Calculations on the (14-50) surface of Ta6W (space group R-3) with DFT-PBEsol yield a surface formation energy of 2.73 J/m2.

With DFT (r2SCAN), we obtain for the SnAu<sub>6</sub>La<sub>2</sub>(10-10) surface (space group P-3m1) a ΔE_COOH* (r2SCAN) of -1.16 eV, a ΔE_HCOO* (r2SCAN) of -2.29 eV and an E<sub>ads</sub>(COOH) − E<sub>ads</sub>(HCOO) (r2SCAN) of 1.131 eV.

With a learned potential, on slabs that it relaxed and DFT didn't, we obtain for B-type dysprosium(III) oxide an average surface energy of the equilibrium crystal shape from slabs relaxed with a machine-learned potential rather than DFT of 1.11 J/m2, a relative area of the predominant {hkl} family on the equilibrium crystal shape (ECS), from MLIP-optimized slabs without DFT reoptimization of 26 %, a flatness of the equilibrium crystal shape from slabs relaxed with a machine-learning potential rather than DFT of 1.28, an equilibrium morphology elongation (slabs optimised with an ML potential, not with DFT) of 1.01 and a Wulff shape sphericity (MLIP-relaxed slabs, no DFT relaxation) of 0.886.

With hybrid DFT (HSE06), we obtain for GaFe<sub>2</sub>LaCa<sub>2</sub>O<sub>8</sub> (space group Pm) a theoretical min. direct gap of 3.59 eV, a mass per unit volume of 5.14 g/cm3 and an E<sub>compound</sub> − E<sub>competing</sub> phases of 23 meV/atom.

With DFT (r2SCAN), we obtain for BeGd<sub>2</sub>EuO<sub>5</sub> (space group P2<sub>1</sub>/c) a mass per unit volume of 8.51 g/cm3, an E<sub>compound</sub> − E<sub>competing</sub> phases of -19 meV/atom and a crystal binding energy relative to isolated atoms of 6.56 eV per atom.

With hybrid DFT (HSE06), we obtain for zirconium tungstomolybdate (space group P3m1) a theoretical min. direct gap of 4.80 eV.

When CuCr2O4 (I41/amd) is measured, the saturation moment per atom is 0.071 μB (tetragonally distorted normal spinel, approximate value). Calculations on CuCr2O4 (space group I41/amd) with r2SCAN+rVV10 yield a net magnetization of 0.00 μB per atom.

Calculations on a Li-on-Ru substitution (Li<sub>Ru</sub>) in ruthenium tetracarbonyl (space group Ibam) with the study of a defect (r2SCAN+rVV10, against HSE06's band edges, with one trapped carrier's self-interaction removed) yield a defect formation energy E<sub>f</sub> (E<sub>F</sub> at midgap, most favorable chemical potentials) of 5.26 eV.

With hybrid DFT (HSE06), we obtain for Ag3CuIr4(SO4)8 (space group C2/m) an enthalpy of formation of -1.05 eV per atom.

With DFT (r2SCAN), we obtain for the GaInAg<sub>2</sub>Te<sub>2</sub>Se<sub>2</sub>(11-1) surface (space group C2) a surface formation energy of 0.32 J/m2.

With DFT (r2SCAN), we obtain for Pd<sub>3</sub>Te (space group I-4) a mass per unit volume of 10.66 g/cm3, an E<sub>compound</sub> − E<sub>competing</sub> phases of 35 meV/atom, a crystal binding energy relative to isolated atoms of 3.88 eV per atom and a total DOS at the Fermi energy of 0.35 per eV per atom.

In experiments on Ba3Te4O11 (P-1), the volume is 18.23 Å³/atom (diffraction). With r2SCAN+rVV10, we obtain for Ba<sub>3</sub>Te<sub>4</sub>O<sub>11</sub> (space group P-1) a cell volume per atom of 18.1 Å3/atom.

Calculations on GaCdSbTe (space group R3m) with G0W0 with spin-orbit coupling yield a theoretical E<sub>g</sub> of 0.49 eV.

Calculations on SrAcBi6 (space group P4/mmm) with r2SCAN+rVV10 yield a bulk modulus of 52 GPa.

Calculations on ZnMg<sub>2</sub>SeS<sub>2</sub> (space group Cmc2<sub>1</sub>) with r2SCAN+rVV10 yield a mass per unit volume of 3.16 g/cm3, an E<sub>compound</sub> − E<sub>competing</sub> phases of 55 meV/atom and a crystal binding energy relative to isolated atoms of 3.72 eV per atom.

Calculations on the PtFe<sub>7</sub>(110) surface (space group Im-3m) with RPBE yield a RPBE E<sub>ads</sub>(CO, molecular) of -1.53 eV.

With DFT (r2SCAN), we obtain for the Al<sub>2</sub>Zr<sub>3</sub>N(221) surface (space group P4<sub>1</sub>32) a H adsorption energy (r2SCAN) of -1.308 eV.

Calculations on IrCu48Sn15 (space group Fmm2) with DFT (r2SCAN) yield a mass per unit volume of 9.35 g/cm3, an E<sub>compound</sub> − E<sub>competing</sub> phases of 53 meV/atom, a crystal binding energy relative to isolated atoms of 3.76 eV per atom and a total DOS at the Fermi energy of 0.29 per eV per atom.

With DFT (r2SCAN), we obtain for ZnHg<sub>2</sub>Te<sub>3</sub> (space group Cc) a net magnetization of 0.00 μB per atom.

With DFT (r2SCAN), we obtain for Be<sub>36</sub>SiC<sub>35</sub>N<sub>72</sub> (space group I-42m) an enthalpy of formation of -0.52 eV per atom.

Calculations on the MoTe(10-10) surface (space group P6<sub>3</sub>/m) with r2SCAN+rVV10 yield a surface formation energy of 0.17 J/m2.

In the lab, SrSi6N8 (Imm2) shows a band gap of 3.6 eV (powder, diffuse reflectance edge). With hybrid DFT (HSE06), we obtain for SrSi6N8 (space group Imm2) a theoretical E<sub>g</sub> of 4.45 eV.

With DFT (r2SCAN), we obtain for Hf24Ge7SiO64 (space group P-42m) a net magnetization of 0.00 μB per atom.

Calculations on GaNb<sub>4</sub>C<sub>2</sub> (space group P6<sub>3</sub>/mmc) with DFT-PBEsol yield a shear modulus μ of 109 GPa and a Young's modulus of 279 GPa.

Calculations on the Rh<sub>2</sub>LiGe(111) surface (space group Fm-3m) with DFT (r2SCAN) yield a surface formation energy of 1.85 J/m2.

Calculations on the Cl interstitial (Cl<sub>i</sub>) in Hf<sub>2</sub>GeN (space group P6<sub>3</sub>/mmc) with DFT (r2SCAN) (remark: with the framework broken) yield a binding energy of a single interstitial Cl atom of -1.58 eV.

Calculations on silicon monoselenide (space group Cmc2<sub>1</sub>) with rev-vdW-DF2 yield an enthalpy of formation of -0.26 eV per atom.

With DFT (r2SCAN), we obtain for TmNi2Ge2 (space group I4/mmm) a mass per unit volume of 9.23 g/cm3, an E<sub>compound</sub> − E<sub>competing</sub> phases of -34 meV/atom and a total DOS at the Fermi energy of 0.59 per eV per atom.

Calculations on InGa2P3 (space group Cc) with hybrid DFT (HSE06) yield a p-type Fermi surface complexity factor calculated with the HSE06 hybrid functional of 1.7, a minimum effective mass of holes over all directions at the HSE06 level of 0.38 m_e, a HSE06 hole effective mass along the heaviest direction of 0.72 m_e, a minimum vertical separation between the two highest valence bands near the VBM (HSE06) of 0.02 eV, an assured p-type complexity factor at the HSE06 level of 1.7 and an assured HSE06 hole DOS effective mass of 0.72 m_e.

With hybrid DFT (HSE06), we obtain for SnBa<sub>2</sub>As<sub>2</sub> (space group P2<sub>1</sub>/c) a theoretical E<sub>g</sub> of 0.81 eV.

Calculations on GaBa<sub>3</sub>N<sub>3</sub> (space group P6<sub>3</sub>/m) with r2SCAN+rVV10 yield a shear modulus μ of 25 GPa and a Young's modulus of 64 GPa.

Calculations on Al<sub>3</sub>Cu<sub>2</sub>Ca (space group P6/mmm) with DFT (r2SCAN) yield a shear modulus μ of 68 GPa and a Young's modulus of 163 GPa.